We ran PBE+D3 on AgGa (P-6m2) and found that its mean atomic volume is 16.9 Å³ per atom. As measured, AgGa (Pm-3m) has a volume of 15.94 Å³/atom (diffraction).
We ran revTPSS on α-Mg3Sb2 (at 2 GPa) and found that its mean atomic volume is 25.1 Å³ per atom. As measured, Mg3Sb2 (P-3m1) at ambient pressure has a volume of 26.18 Å³/atom (diffraction).
When RuAgPt2 (P3m1) is calculated with PBEsol, the mean atomic volume is 15.0 Å³ per atom.
We ran WC on Cr3Si-type Nb3Sb (at 6 GPa) and found that its mean atomic volume is 17.4 Å³ per atom. In the lab, Nb3Sb (Pm-3n) at ambient pressure shows a volume of 18.19 Å³/atom (diffraction).
When wurtzite ZnS (P63mc) (+1% biaxial strain in the (0001) plane) is calculated with Stillinger-Weber (force field), the mean atomic volume is 19.9 Å³ per atom. Experiment gives unstrained ZnS (P63mc) a volume of 19.81 Å³/atom (diffraction).
We ran PBE+D3 on Cs2HgO2 (I4/mmm) and found that its mean atomic volume is 29.5 Å³ per atom. As measured, it has a volume of 27.46 Å³/atom (diffraction).
When gamma TiAl (+1.5% biaxial strain in the (001) plane) is calculated with PET-OMAD-S (machine-learned potential), the mean atomic volume is 16.0 Å³ per atom.
We ran PBE on ScAlN2 (P4/mmm) (+2.4% uniaxial strain along [110]) and found that its mean atomic volume is 10.3 Å³ per atom.